Computed values

S4 Se3 Te1 Ti4, 2D form / PBE (remark: doubtful) / E_vac − E_CBM: 5.49 eV
Pt2GeSi (Pmma), (100) surface, 9.8 Å film / r2SCAN+rVV10 / DOS near EF (about ±0.2 eV): 0.157 states/eV per atom
cubic AlN (aluminium nitride) (Fm-3m) / CHGNet 0.3.0+D3(BJ) (machine-learned potential) / V/N: 8.1 Å³/atom; vs measured: AlN (P63mc): volume = 10.43 Å³/atom (diffraction)
orthorhombic Al1 Si3 Ti2 (Amm2), (010) face, 7.2 Å film / PBEsol / mean nearest-neighbour (NN) spacing: 2.535 Å / slab thickness between the outermost nuclei: 5.792 Å / shortest nearest-neighbor distance: 2.472 Å
rhombohedral C2 Si1 W1 (R3m), neutral C_{W}, 28-atom cell, from the pure elements / PET-MAD-S 1.6 (machine-learned potential) / E_f: 2.92 eV
lonsdaleite (carbon), (10-10) face, 8.7 Å film, hydrogen-capped / r2SCAN (remark: doubtful: it includes the strain energy of another functional's geometry) / surface energy referenced to the bulk and molecular H2: -0.667 J m-2
trigonal S2 Se2 Ta1 W1 (P3m1), Br_{S} (next to 3 W), 1 in 8 / PBE+D3(BJ) (remark: doubtful: the average over energy may be far from the value at the Fermi level itself, and can even change the other way) / DOS near EF (about ±0.4 eV): 0.351 states/eV per atom
rock salt lithium iodide / MACE-MPA-0 (machine-learned potential) / formation energy per atom: -1.32 eV per atom; vs measured: formation enthalpy = -270.41 kJ/mol, or -1.4013 eV/atom (298.15 K)
MnSb2Se4 (P-1), neutral Se vacancy (site 4 of 4), 28-atom cell / rVV10 (remark: not the ground state) / DOS near EF (about ±0.4 eV): 0.222 states/eV per atom / net spin magnetization integrated over the cell: 19.59 Bohr magnetons / maximum local spin moment: 4.174 Bohr magnetons
lautite (CuAsS) (Pnma) / PBEsol / V/N: 18.9 Å³/atom; vs measured: volume = 19.35 Å³/atom (298 K, diffraction)
hexagonal Cr1 Ge1 Nb1 (P-62m), (10-10) face, 11.6 Å film / revPBE (remark: doubtful: it includes the strain energy of another functional's geometry) / surface formation energy: 2.27 J m-2
trigonal Mo1 S1 Se1 (P-3m1), 2D form, 1 layer / PBEsol / calculated lowest direct band-gap energy E_dir: 1.661 eV